First-principles data

According to HISS, monoclinic AsNbO4 [P21] has a theoretical widest band gap in the vicinity of the Fermi level of 4.721 eV and a theoretical energy gap between occupied and unoccupied states of 4.721 eV.
According to PBEsol, a neutral Zr interstitial in Cs2ZrCl6 [Fm-3m] (36-atom cell) (remark: doubtful: the moment doesn't fit the electron count, so bands are partly filled on this k-mesh) has a theoretical widest band gap in the vicinity of the Fermi level of 3.077 eV and a theoretical energy gap between occupied and unoccupied states of 0.000 eV. As measured, Cs2ZrCl6 (Fm-3m) has an optical gap of 4.77 eV (nanostructure, UV-visible absorption onset).
According to r2SCAN, a neutral Sb-on-Al antisite (site 3 of 6) in Al6AsSb5 [Cm] (48-atom cell) has a theoretical widest band gap in the vicinity of the Fermi level of 0.545 eV and a theoretical energy gap between occupied and unoccupied states of 0.401 eV.
At the AK13 level, Ag_Pb (site 1 of 3) in trigonal Sn2Pb3MgS6 [P3m1] (1 in 9) shows a theoretical widest band gap in the vicinity of the Fermi level of 1.175 eV and a theoretical energy gap between occupied and unoccupied states of 0.000 eV.
At the GW (G0W0 from r²SCAN) level, Cs2TaSI5 [I4mm] shows a theoretical widest band gap in the vicinity of the Fermi level of 2.581 eV and a theoretical energy gap between occupied and unoccupied states of 2.581 eV.
At the HSE06 level, Sb_Se in tetragonal PbB2Se4 [I422] (1 in 16) shows a theoretical widest band gap in the vicinity of the Fermi level of 1.755 eV and a theoretical energy gap between occupied and unoccupied states of 0.000 eV.
At the HSE06 level, triclinic Ca5H5BrCl9 [P1] (far pair) shows a theoretical widest band gap in the vicinity of the Fermi level of 7.052 eV and a theoretical energy gap between occupied and unoccupied states of 7.052 eV.
According to LDA, neutral V_P in monoclinic Al3InN3P [Pm] (32-atom cell) has a theoretical widest band gap in the vicinity of the Fermi level of 1.012 eV and a theoretical energy gap between occupied and unoccupied states of 0.000 eV.
At the HSE06 level, neutral I_C in monoclinic Ba2CN2I2 [C2/m] (28-atom cell) shows a theoretical widest band gap in the vicinity of the Fermi level of 1.665 eV, a theoretical energy gap between occupied and unoccupied states of 1.640 eV, a net spin magnetic moment per cell of 1 μB and a maximum local spin moment of 0.327 μB.
According to HLE17, Nb substituting for Ge in GeCu2O4 [C2/c] (1 in 4) (remark: doubtful) has a theoretical widest band gap in the vicinity of the Fermi level of 1.545 eV.
According to M06-SX, Pt_In in rhombohedral ZnGaInO4 [R3m] (1 in 4) (remark: doubtful: the moment doesn't fit the electron count, so bands are partly filled on this k-mesh) has a theoretical widest band gap in the vicinity of the Fermi level of 3.062 eV, a theoretical energy gap between occupied and unoccupied states of 0.000 eV, a net spin magnetic moment per cell of 0.750 μB and a maximum local spin moment of 0.549 μB. Measurements on undoped ZnGaInO4 (R-3m) find a band gap of 3.5 eV (single crystal).
At the GW (G0W0 from PBE) level, zircon-type VScO4 [I41/amd] shows a theoretical widest band gap in the vicinity of the Fermi level of 4.699 eV and a theoretical energy gap between occupied and unoccupied states of 4.699 eV. Experiment gives VScO4 (I41/amd) an optical gap of 3.49 eV (77 K, lowest band of the luminescence excitation spectrum).
According to HSE06, neutral V_Hg in tetragonal HgNa2Se2 [I4/mmm] (25-atom cell) has a theoretical widest band gap in the vicinity of the Fermi level of 1.416 eV, a theoretical energy gap between occupied and unoccupied states of 0.117 eV, a net spin magnetic moment per cell of 2 μB and a maximum local spin moment of 0.504 μB.
According to HSE12s, a neutral Sr vacancy in BaSrPBr [R3m] (28-atom cell) has a theoretical widest band gap in the vicinity of the Fermi level of 1.048 eV, a theoretical energy gap between occupied and unoccupied states of 0.598 eV, a net spin magnetic moment per cell of 2 μB and a maximum local spin moment of 0.244 μB.
At the r2SCAN level, Mn substituting for Cd (site 1 of 2) in MgCd3Te4 [Pmm2] (1 in 12) shows a theoretical widest band gap in the vicinity of the Fermi level of 1.517 eV and a theoretical energy gap between occupied and unoccupied states of 1.517 eV.
According to BEEF-vdW, monoclinic Al8As7Sb [Cm] has a theoretical widest band gap in the vicinity of the Fermi level of 1.253 eV and a theoretical energy gap between occupied and unoccupied states of 1.253 eV.
According to B3LYP, neutral V_Cl (site 4 of 6) in triclinic MoNCl3 [P-1] (40-atom cell) has a theoretical widest band gap in the vicinity of the Fermi level of 1.616 eV, a theoretical energy gap between occupied and unoccupied states of 1.323 eV and a net spin magnetic moment per cell of 1 μB.
At the PBEsol level, neutral O_i in tetragonal AuAsO4 [I-4] (48-atom cell) shows a theoretical widest band gap in the vicinity of the Fermi level of 1.445 eV and a theoretical energy gap between occupied and unoccupied states of 1.445 eV.
According to revM11, Cu_Bi (7-fold site) in triclinic NbBiO4 (1 in 4) has a theoretical widest band gap in the vicinity of the Fermi level of 7.474 eV and a theoretical energy gap between occupied and unoccupied states of 7.474 eV. Experimentally, NbBiO4 (P-1) has an optical gap of 3.36 eV (at an unstated temperature, by diffuse reflectance, on a polycrystal).
At the r²SCAN+rVV10 level, Ti_Ga in orthorhombic AlGa2ScN4 [Cmmm] (1 in 8) shows a theoretical widest band gap in the vicinity of the Fermi level of 1.510 eV and a theoretical energy gap between occupied and unoccupied states of 0.000 eV.
According to r²SCAN0, neutral V_Ta in tetragonal TaRb2SCl5 [I4mm] (36-atom cell) has a theoretical widest band gap in the vicinity of the Fermi level of 3.179 eV, a theoretical energy gap between occupied and unoccupied states of 3.179 eV, a net spin magnetic moment per cell of 1 μB and a maximum local spin moment of 0.381 μB.
According to DD-PBE0, K2NiF4-type Ca2SiO4 has a theoretical widest band gap in the vicinity of the Fermi level of 6.992 eV and a theoretical energy gap between occupied and unoccupied states of 6.992 eV.
At the HSE06 level, orthorhombic CdBaS2 [Pnma] shows a theoretical widest band gap in the vicinity of the Fermi level of 2.806 eV and a theoretical energy gap between occupied and unoccupied states of 2.806 eV.
According to HSE06, neutral Cs_i in orthorhombic BiAuCs2 [Cmcm] (32-atom cell) has a theoretical widest band gap in the vicinity of the Fermi level of 1.013 eV and a theoretical energy gap between occupied and unoccupied states of 0.000 eV.